First-principles data

[PBE] α-tin in #227, (110) slab, 4.7 Å slab, dangling bonds saturated with H: computed band-gap energy = 1.22 eV [lab value: bulk Sn (α, Fd-3m): band gap = 0.0 eV (0 K)]
[optB88-vdW] 2H-niobium disulphide in #194, two-dimensional structure, 1 monolayer: computed band-gap energy = 0.00 eV [lab value: bulk NbS2 (P63/mmc): band gap = 0 eV (a metal, no gap)]
[HSE06@PBE] argutite (germanium oxide): computed band-gap energy = 3.54 eV [lab value: band gap = 4.68 eV (rutile)]
[PBEsol] SnPbSTe in #160, (112̄0) slab, 6.5-Å-thick slab: computed band-gap energy = 0.34 eV
[LDA] barium platinum silicide BaPtSi, film with its surfaces parallel to the (001) planes, approximately 10 Å thick, indexed in the unit cell of the ordered structure: computed band-gap energy = 0.00 eV
[HSE06] magnesium metatitanate in #155: computed band-gap energy = 4.35 eV [lab value: MgTiO3 (R-3): band gap = 3.7 eV (298 K)]
[RPBE] magnesium tantalate in #136: computed band-gap energy = 2.99 eV [lab value: band gap = 4.28 eV (absorption edge in optical transmission)]
[r2SCAN] wurtzite aluminium phosphide in #186, (112̄0) slab, 9.7-Å-thick slab: computed band-gap energy = 2.29 eV [lab value: bulk AlP (F-43m): band gap = 2.42 eV (298 K)]
[LDA] TiGeSi in #44, (010) slab, 5.2-Å-thick slab: computed band-gap energy = 0.00 eV
[rev-vdW-DF2] α-germanium monoselenide, two-dimensional structure, 3L: computed band-gap energy = 0.89 eV [lab value: GeSe (Pnma): band gap = 1.26 eV (nanostructure, 4 layers, diffuse reflectance)]
[HSE06@PBE] HfSrO₂F₂ in #160: computed band-gap energy = 6.48 eV
[r2SCAN+rVV10] rutile osmium dioxide, (100) slab, 6.7-Å-thick slab: computed band-gap energy = 0.00 eV
[HSE06@PBE] SnGeSe₂ in #26: computed band-gap energy = 1.15 eV
[r2SCAN+D3(BJ)] GaInNAs in #160, (112̄0) slab, 5.6-Å-thick slab: computed band-gap energy = 0.30 eV
[optB88-vdW] Pt3Ge2 in Cmcm, (100) surface, 7.1 Å film: computed band-gap energy = 0.00 eV
[HSE06@PBE] wurtzite zinc telluride, (101̄0) slab, 14.8-Å-thick slab: computed band-gap energy = 2.48 eV [lab value: ZnTe (P63mc): band gap = 2.3 eV (nanostructure, micro-photoluminescence of single nanowires at room temperature)]
[PBE] niobium mononitride, film with its surfaces parallel to the (112̄0) planes, ≈9 Å thick, Nb → Zr substitution at the outermost Nb sites: computed band-gap energy = 0.00 eV
[PBE+D3(BJ)] Au2WS4 in P-42m, sheet, 2 layers: computed band-gap energy = 0.89 eV
[PBEsol] fcc aluminum, (001) slab, 4.0-Å-thick slab: computed band-gap energy = 0.00 eV [lab value: bulk Al (Fm-3m): band gap = 0 eV (a metal, no gap)]
[PBE0@PBE] NaYF4 in R-3m: computed band-gap energy = 9.64 eV
[PBE0@PBE] Mg3P2 in P-3m1, (11-20) surface, 8.3 Å film: computed band-gap energy = 2.27 eV [lab value: bulk Mg3P2 (Ia-3): band gap = 1.6 eV (approximate value)]
[HSE06] tin silicide SnSi₅ in #44, (010) slab, 11.9 Å slab, dangling bonds saturated with H: computed band-gap energy = 1.22 eV
[HSE06@PBE] CaKCO₃F in #187, (112̄0) slab, 7.7-Å-thick slab: computed band-gap energy = 5.49 eV
[PBEsol] MgSiN2 in R3m, (11-20) surface, 4.6 Å film: computed band-gap energy = 1.30 eV [lab value: bulk MgSiN2 (wurtzite-type superstructure, orthorhombic, Pna21): band gap = 5.6 eV (powder, X-ray absorption and emission spectroscopy)]